rhombohedral nickelous nitrate (space group R-3, No. 148) | r²SCAN+U+rVV10 | highest magnetic moment on any atom 1.68 Bohr magnetons | magnetization 0.00 T | energetic preference for ferromagnetism over the lowest-lying alternative ordering -27 meV per magnetic atom
orthorhombic VSc2O5 (space group Cmc21, No. 36) | r²SCAN+rVV10 (remark: the magnetic order is undecided) | highest magnetic moment on any atom 0.75 Bohr magnetons | magnetization 0.12 T | energetic preference for ferromagnetism over the lowest-lying alternative ordering 1 meV per magnetic atom
monoclinic Ge2Ru3O10 (space group P21/c, No. 14) | r²SCAN | highest magnetic moment on any atom 1.08 Bohr magnetons | magnetization 0.00 T | energetic preference for ferromagnetism over the lowest-lying alternative ordering -14 meV per magnetic atom
monoclinic Mn3Li4Si2 (space group Pm, No. 6) | GGA-PBEsol (remark: the magnetic order is undecided) | highest magnetic moment on any atom 2.44 Bohr magnetons | magnetization 0.00 T | magnitude of the spin polarization at the Fermi level 0.00 %
wolframite-type nickel tungsten oxide | r²SCAN+U | highest magnetic moment on any atom 1.70 Bohr magnetons | magnetization 0.00 T | energetic preference for ferromagnetism over the lowest-lying alternative ordering -8 meV per magnetic atom; vs experiment: ordered moment = 2.25 μB (for Ni, by neutron diffraction, on a single crystal)
orthorhombic Fe5MnSi4 (space group Cmcm, No. 63) | r²SCAN | highest magnetic moment on any atom 2.72 Bohr magnetons | magnetization 1.26 T | magnitude of the spin polarization at the Fermi level 51 % | energetic preference for ferromagnetism over the lowest-lying alternative ordering 7 meV per magnetic atom
tetragonal Al6Au2Co5 (space group I4/mmm, No. 139) | r²SCAN | highest magnetic moment on any atom 0.86 Bohr magnetons | magnetization 0.08 T | magnitude of the spin polarization at the Fermi level 8 %
tetragonal CoZnSe2 (space group I-42d, No. 122) | r²SCAN+rVV10 | highest magnetic moment on any atom 2.28 Bohr magnetons | magnetization 0.00 T | energetic preference for ferromagnetism over the lowest-lying alternative ordering -118 meV per magnetic atom
trigonal CrGa2Te4 (space group P-3m1, No. 164) | r²SCAN+rVV10 (remark: the magnetic order is undecided) | highest magnetic moment on any atom 3.59 Bohr magnetons | magnetization 0.21 T | magnitude of the spin polarization at the Fermi level 61 % | energetic preference for ferromagnetism over the lowest-lying alternative ordering 2 meV per magnetic atom
rhombohedral Mn4Ca33GeO38 (space group R3, No. 146) | r²SCAN+U (remark: the magnetic order is undecided) | highest magnetic moment on any atom 4.36 Bohr magnetons | magnetization 0.00 T | energetic preference for ferromagnetism over the lowest-lying alternative ordering 0.0 meV per magnetic atom
hexagonal AlNiLa3O7 (space group P63, No. 173) | r²SCAN (remark: the magnetic order is undecided) | highest magnetic moment on any atom 1.57 Bohr magnetons | magnetization 0.14 T | energetic preference for ferromagnetism over the lowest-lying alternative ordering 0.0 meV per magnetic atom
monoclinic Fe16Sr16Ba7NaN32 (space group Pm, No. 6) | r²SCAN | highest magnetic moment on any atom 1.75 Bohr magnetons | magnetization 0.00 T | magnitude of the spin polarization at the Fermi level 5 % | energetic preference for ferromagnetism over the lowest-lying alternative ordering -321 meV per magnetic atom
cubic europium(II) titanate (space group Pm-3m, No. 221) | r²SCAN (remark: the magnetic order is undecided) | highest magnetic moment on any atom 6.68 Bohr magnetons | magnetization 0.00 T | energetic preference for ferromagnetism over the lowest-lying alternative ordering -4 meV per magnetic atom; vs experiment: EuTiO3 (perovskite, slightly tetragonal at low temperature, I4/mcm): saturation moment per atom = 1.346 μB (powder, SQUID magnetometry)
triclinic V2AgF7 (space group P-1, No. 2) | r²SCAN | highest magnetic moment on any atom 1.58 Bohr magnetons | magnetization 0.32 T | energetic preference for ferromagnetism over the lowest-lying alternative ordering 4 meV per magnetic atom
tetragonal Fe4Ni5Te4 (space group I4/m, No. 87) | r²SCAN | highest magnetic moment on any atom 3.08 Bohr magnetons | magnetization 0.00 T | magnitude of the spin polarization at the Fermi level 0.00 % | energetic preference for ferromagnetism over the lowest-lying alternative ordering -35 meV per magnetic atom
monoclinic K2VP2O8 (space group C2/m, No. 12) | r²SCAN+U (remark: the magnetic order is undecided) | highest magnetic moment on any atom 0.84 Bohr magnetons | magnetization 0.06 T | energetic preference for ferromagnetism over the lowest-lying alternative ordering 0.0 meV per magnetic atom
rhombohedral Cu3Cs2O4 (space group R-3m, No. 166) | r²SCAN+U+rVV10 (remark: the magnetic order is undecided) | highest magnetic moment on any atom 0.58 Bohr magnetons | magnetization 0.22 T | energetic preference for ferromagnetism over the lowest-lying alternative ordering 0.0 meV per magnetic atom
triclinic V16Ni7O48 (space group P-1, No. 2) | r²SCAN+U (remark: the magnetic order is undecided) | highest magnetic moment on any atom 1.68 Bohr magnetons | magnetization 0.18 T | energetic preference for ferromagnetism over the lowest-lying alternative ordering 0.0 meV per magnetic atom
Na11V4O16 (space group Pm) | r²SCAN+U (remark: the magnetic order is undecided) | highest magnetic moment on any atom 0.34 Bohr magnetons | magnetization 0.02 T | magnitude of the spin polarization at the Fermi level 91 % | energetic preference for ferromagnetism over the lowest-lying alternative ordering 1 meV per magnetic atom
triclinic Ir2Al2La3SrO12 (space group P1, No. 1) | r²SCAN | highest magnetic moment on any atom 0.23 Bohr magnetons | magnetization 0.05 T | magnitude of the spin polarization at the Fermi level 80 % | energetic preference for ferromagnetism over the lowest-lying alternative ordering 8 meV per magnetic atom
La2Pt (space group Pnma) | r²SCAN | highest magnetic moment on any atom 0.04 Bohr magnetons | magnetization 0.03 T | magnitude of the spin polarization at the Fermi level 2 %
Sr8Fe8O23 (space group I4/mmm) | r²SCAN (remark: the magnetic order is undecided) | highest magnetic moment on any atom 3.70 Bohr magnetons | magnetization 0.41 T | magnitude of the spin polarization at the Fermi level 74 % | energetic preference for ferromagnetism over the lowest-lying alternative ordering -48 meV per magnetic atom
tetragonal Ba24Co7O40C (space group P-4m2, No. 115) | r²SCAN+U | highest magnetic moment on any atom 2.95 Bohr magnetons | magnetization 0.05 T | energetic preference for ferromagnetism over the lowest-lying alternative ordering -1 meV per magnetic atom
monoclinic Ir4CdSr5O18 (space group C2, No. 5) | r²SCAN | highest magnetic moment on any atom 0.94 Bohr magnetons | magnetization 0.00 T | energetic preference for ferromagnetism over the lowest-lying alternative ordering -120 meV per magnetic atom
orthorhombic Pd3Co2Fe (space group Cmmm, No. 65) | r²SCAN | highest magnetic moment on any atom 3.36 Bohr magnetons | magnetization 1.20 T | magnitude of the spin polarization at the Fermi level 58 % | energetic preference for ferromagnetism over the lowest-lying alternative ordering 74 meV per magnetic atom
Fe5O6 (space group P1) | r²SCAN+U+rVV10 | highest magnetic moment on any atom 3.85 Bohr magnetons | magnetization 0.00 T | energetic preference for ferromagnetism over the lowest-lying alternative ordering -114 meV per magnetic atom
orthorhombic Al12Co10SrLi7 (space group Amm2, No. 38) | r²SCAN | highest magnetic moment on any atom 0.75 Bohr magnetons | magnetization 0.00 T | magnitude of the spin polarization at the Fermi level 0.00 %
Ni2Pt3 (space group P-1) | r²SCAN | highest magnetic moment on any atom 1.05 Bohr magnetons | magnetization 0.49 T | magnitude of the spin polarization at the Fermi level 58 % | energetic preference for ferromagnetism over the lowest-lying alternative ordering 33 meV per magnetic atom
hexagonal Al3OsZr2 (space group P63/mmc, No. 194) | r²SCAN (remark: the magnetic order is undecided) | highest magnetic moment on any atom 0.16 Bohr magnetons | magnetization 0.05 T | magnitude of the spin polarization at the Fermi level 25 % | energetic preference for ferromagnetism over the lowest-lying alternative ordering 2 meV per magnetic atom
Y8Ir (space group P-3m1) | r²SCAN (remark: the magnetic order is undecided) | highest magnetic moment on any atom 0.34 Bohr magnetons | magnetization 0.00 T | magnitude of the spin polarization at the Fermi level 0.00 % | energetic preference for ferromagnetism over the lowest-lying alternative ordering -3 meV per magnetic atom
FeCo3Al2 (space group P4/mmm) | r²SCAN | highest magnetic moment on any atom 3.03 Bohr magnetons | magnetization 0.89 T | magnitude of the spin polarization at the Fermi level 40 % | energetic preference for ferromagnetism over the lowest-lying alternative ordering 21 meV per magnetic atom
triclinic Sn7CrSr8O24 (space group P-1, No. 2) | r²SCANh (remark: the magnetic order is undecided) | highest magnetic moment on any atom 1.71 Bohr magnetons | magnetization 0.05 T | energetic preference for ferromagnetism over the lowest-lying alternative ordering 0.0 meV per magnetic atom